First-principles data

With HISS, we obtain for PtAgCuAl (space group P42/mmc) a calculated band gap of 0.00 eV.
Calculations on InAlB₂PAs₃ (space group #8) with HSEsol yield a calculated band gap of 0.79 eV.
Calculations on ordered W₀.₇₅Mo₀.₂₅S₀.₅Se₁.₅ (space group #25) with HSEsol yield a calculated band gap of 1.19 eV.
With HSE, we obtain for RbScHgBr6 (space group P312) a calculated band gap of 3.21 eV.
Calculations on Ga5P2As2Sb (space group R3m) (at 1.5 GPa) with r²SCAN yield a calculated band gap of 0.22 eV.
With HISS+SOC, we obtain for Cd₂RaSb₂ (space group #164) (at 2 GPa) a calculated band gap of 0.61 eV.
With B3LYP, we obtain for BaSiP₂O₈ (space group #12) (-1% uniaxial strain along [010]) a calculated band gap of 7.69 eV.
Calculations on HgFeZr₂ (space group #123) with MN12-SX yield a calculated band gap of 0.00 eV.
With evGW0@r2SCAN, we obtain for Na₃HF₂ (space group #71) (-0.8% uniaxial strain along [001]) a calculated band gap of 8.82 eV.
Calculations on TaInSr₂O₆ (space group #12) (on the lattice of Sr2GaTaO6) with OFR2 yield a calculated band gap of 4.50 eV. In experiments on unstrained TaInSr2O6 (P21/c), the band gap is 3.84 eV (powder, diffuse reflectance).
Calculations on ordered Sc₀.₇₅Al₀.₂₅N (space group #221) (at 5 GPa) with HSE yield a calculated band gap of 1.38 eV.
Calculations on Ti₃ZrHf₂N₆ (space group #12) (at 12 GPa) with HSEsol+SOC yield a calculated band gap of 0.00 eV.
Calculations on Au₂MgCaSi (space group #119) with HSE yield a calculated band gap of 0.00 eV.
Calculations on AuScSe₂ (space group #166) with vdW-DF-cx yield a calculated band gap of 0.39 eV.
With LDA, we obtain for Mg₂AgCa₃ (space group #123) a calculated band gap of 0.00 eV.
With HISS, we obtain for Cs2NaIrCl6 (space group P-3m1) a calculated band gap of 4.50 eV.
With rSCAN, we obtain for YSrBa₂ (space group #65) a calculated band gap of 0.00 eV.
Calculations on GaCu₇ (space group #225) (on the lattice of Cu7Si) with r²SCAN yield a calculated band gap of 0.00 eV.
Calculations on Hf₃SSe₂Te₃ (space group #156) (-3% biaxial strain in the (0001) plane) with MN12-SX yield a calculated band gap of 0.00 eV.
Calculations on W₂OF₈ (space group #12) (+1.2% biaxial strain in the (001) plane) with r2SCAN+rVV10 yield a calculated band gap of 0.19 eV.
Calculations on AlAuS₂ (space group #15) with DD-RSH-CAM yield a calculated band gap of 2.02 eV.
With r2SCAN+rVV10+SOC, we obtain for rhombohedral MoS₂ a calculated band gap of 1.00 eV.
Calculations on CdMg3Se4 (space group R-3m) with GGA-PBEsol yield a calculated band gap of 0.99 eV.
Calculations on ordered Sr₀.₅Ca₀.₅BiO₃ (space group #146) (-2.25% biaxial strain in the (10-10) plane) with r2SCAN+D3(BJ)-ATM yield a calculated band gap of 2.53 eV.